[HSE06] scheelite-type KRuO₄, (001) surface plane, t_film = 12.6 Å (remark: doubtful): calculated band gap = 1.31 eV
[PBEsol] Ti₄Mo [I4/m]: calculated band gap = 0.00 eV
[HSE06] Bi₂OS₂ [C2/m]: calculated band gap = 2.14 eV; vs expt.: Bi2OS2 (P4/nmm): optical gap = 0.99 eV (from a Tauc plot that assumes a direct transition, at an unstated temperature, by diffuse reflectance, on a powder)
[SG4] ordered Hg₀.₅Zn₀.₅Se [Cm], (010) surface plane, t_film = 6.2 Å: calculated band gap = 1.22 eV
[HSE06] Mg₂Zn₂Al, (100) film, thickness ≈ 13 Å, indices referred to the ordered cell, Ca substituted for the outermost Mg: calculated band gap = 0.00 eV
[PBEsol] BaNiF₄ [Cmc2₁], (010) surface plane, t_film = 21.6 Å (remark: doubtful: two programs disagree under PBEsol): calculated band gap = 0.48 eV
[TM] NbCr6Ge6 [P6/mmm]: calculated band gap = 0.00 eV
[PBEsol] Mg2GeSe4 [Fd-3m]: calculated band gap = 0.00 eV; vs expt.: Mg2GeSe4 (orthorhombic, Pnma): band gap = 2.02 eV (single crystal)